Calculated properties

[DFT (PBEsol)] YBaCuFeO5 (space group P4mm), +1.2% biaxial strain in the (001) plane: lattice strain perpendicular to the (001) planes = -1.286 %
[DFT-LDA] LaYO3 (space group P-3m1): cell volume per atom = 14 Å^3/atom
[DFT (PBEsol)] Hf8O13 (space group R-3) (remark: doubtful): mh* (harmonic average over directions) = 0.701 m0
[HSE06@PBE] orthorhombic YGaAlN₃ (space group Imm2, No. 44), +2.4% equibiaxial strain in (001): computed VBM–CBM gap = 2.4 eV
[r2SCAN meta-GGA] monoclinic CoPdNi₂Si₈ (space group Cm, No. 8), P = 1.5 GPa: density of states N(E) averaged over approximately EF ± 0.4 eV = 0.182 states/eV per atom
[DFT-LDA] tetragonal Ba₂TiSnO₆ (space group P4/mmm, No. 123), biaxially strained by +1% in the (001) plane, cell otherwise fixed: computed VBM–CBM gap = 1.2 eV
[PBE0] γ-manganese selenide (remark: not the ground state): computed VBM–CBM gap = 2.4 eV; vs experimental value: MnSe (P63mc): band gap 3.5 eV (nanostructure, optical gap)
[DFT-LDA] orthorhombic ZnIn₂S₂Se₂ (space group Cmm2, No. 35): ρ = 5.085 g/cm^3, mean nearest-neighbour distance = 2.393 angstrom, length of lattice vector a = 7.798 angstrom, b = 8.013 angstrom, length of lattice vector c = 5.404 angstrom, ⟨d⟩ from the In site to its 4 NNs = 2.520 angstrom
[r2SCAN meta-GGA] monoclinic Fe₂CoNi (space group P2/m, No. 10): density of states N(E) averaged over approximately EF ± 0.2 eV = 0.750 states/eV per atom, avg. Fermi velocity vF = 3.493 10⁵ m/s, spin polarization ratio near the Fermi energy = -65.61 %, highest spin magnetic moment among all atomic sites = 2.781 Bohr magnetons
[HSE06 hybrid DFT] monoclinic CuCrHfSe₄ (space group P2/m, No. 10): highest spin magnetic moment among all atomic sites = 3.113 Bohr magnetons
[DFT-LDA] monoclinic hafnium germanate (space group Pc, No. 7), fixed HfZrO₄ cell: computed VBM–CBM gap = 2.8 eV
[WC] tetragonal In₅AlAs₆ (space group P4̄m2, No. 115) (remark: doubtful: it includes the strain energy of another functional's geometry): ΔHf = -0.3 eV/atom
[DFT (PBEsol)] RhNiAl2 (space group P4/mmm), -3.6% biaxial strain in the (001) plane, other dimensions held: lowest q = 0 optical phonon frequency ν_opt (minus sign if imaginary) = 175.9 cm^-1
[r2SCAN meta-GGA] orthorhombic MnFe₂Ni₃ (space group Pmmm, No. 47): net spin moment = 1.8 Bohr magnetons per atom
[rev-vdW-DF2] AlMoGeN (space group P-6m2), at 1.5 GPa (remark: doubtful): length of lattice vector c = 15.37 angstrom
[DFT (PBEsol)] trigonal ZrTaWC₃ (space group P3̄m1, No. 164), -2.4% [11̄00] uniaxial strain, lateral dimensions fixed: density of states N(E) averaged over approximately EF ± 0.4 eV = 0.318 states/eV per atom, total energy per atom referenced to zero strain = 12.45 meV per atom, uniaxial tensile stress (negative in compression) = -14.86 GPa
[DFT (PBE)] monoclinic HfSi₂O₆ (space group C2, No. 5), +0.8% equibiaxial strain in (001): electron effective mass = 0.56 m0
[MACE-MPA-0 (machine-learned potential)] trigonal InGaN₂ (space group P3m1, No. 156), uniaxially strained by -1% along [112̄0]: total energy per atom referenced to zero strain = 0.698 meV per atom, uniaxial tensile stress (negative in compression) = -1.619 GPa
[PET-OMat-S (machine-learned potential)] cubic Cs₂AuCoF₆ (space group Fm3̄m, No. 225): lowest q = 0 optical phonon frequency ν_opt (minus sign if imaginary) = -141.6 cm^-1
[DFT (PBEsol)] MoSTe, sheet: computed smallest valence-to-conduction band gap at the same k-point = 1.484 eV
[MACE-MPA-0 (machine-learned potential)] GaSb (space group Pmmn): ΔHf = 0.0 eV/atom; vs experimental value: GaSb (F-43m): formation enthalpy -41.86 kJ/mol (298 K)
[PET-OMAD-S (machine-learned potential)] orthorhombic Ta₂Mo₃Co₃ (space group Amm2, No. 38), P = 6 GPa: cell volume per atom = 14 Å^3/atom
[DFT (PBE)] MgHg2ZnO4 (space group Pmmm): cell volume per atom = 13 Å^3/atom
[PBE+D3(BJ)] monoclinic indium monoselenide, +2.25% equibiaxial strain in (010): length of lattice vector a = 12.16 angstrom, b = 4.083 angstrom, length of lattice vector c = 4.604 angstrom, ρ = 6.023 g/cm^3, mean nearest-neighbour distance = 2.722 angstrom, d_min(In–first shell) = 2.722 angstrom; vs experimental value: unstrained InSe (phase not stated): density 5.55 g/cm³
[DFT (PBEsol)] monoclinic MgCdZn₂O₄ (space group Pm, No. 6): ΔHf = -1.7 eV/atom
[DFT (PBE)] trigonal AgNi₂Al (space group P3m1, No. 156), -2.4% equibiaxial strain in (101̄0): density of states N(E) averaged over approximately EF ± 0.2 eV = 0.947 states/eV per atom, avg. Fermi velocity vF = 2.565 10⁵ m/s, spin polarization ratio near the Fermi energy = -33.90 %, highest spin magnetic moment among all atomic sites = 0.309 Bohr magnetons, total energy per atom referenced to zero strain = 10.85 meV per atom, ⟨σ∥⟩ (tension positive) = -5.329 GPa
[HSE06 hybrid DFT] rhombohedral Ti₃SiO₈ (space group R3̄, No. 148): computed smallest valence-to-conduction band gap at the same k-point = 3.584 eV
[PET-OMat-S (machine-learned potential)] LuRhCo (space group Imma), +3% biaxial strain in the (001) plane: total energy per atom referenced to zero strain = 13.92 meV per atom, ⟨σ∥⟩ (tension positive) = 4.424 GPa
[HSE06@PBE] tetragonal BaPbSn₂O₆ (space group P4/mmm, No. 123), uniaxially strained by -3% along [110]: computed VBM–CBM gap = 2.5 eV
[rVV10] Ag3AlGa2S3Se3 (space group Cm): ΔHf = -0.3 eV/atom
[HSE06@PBE] baddeleyite-type hafnium oxide, +1.5% equibiaxial strain in (001): computed smallest valence-to-conduction band gap at the same k-point = 5.927 eV; vs experimental value: unstrained HfO2 (monoclinic, P21/c): smallest direct gap 5.61 eV (powder, 300 K, diffuse reflectance)
[DFT (PBE)] tetragonal Fe₂IrNi₅ (space group I4/mmm, No. 139), P = 4 GPa: spin polarization ratio near the Fermi energy = -36.75 %, highest spin magnetic moment among all atomic sites = 2.918 Bohr magnetons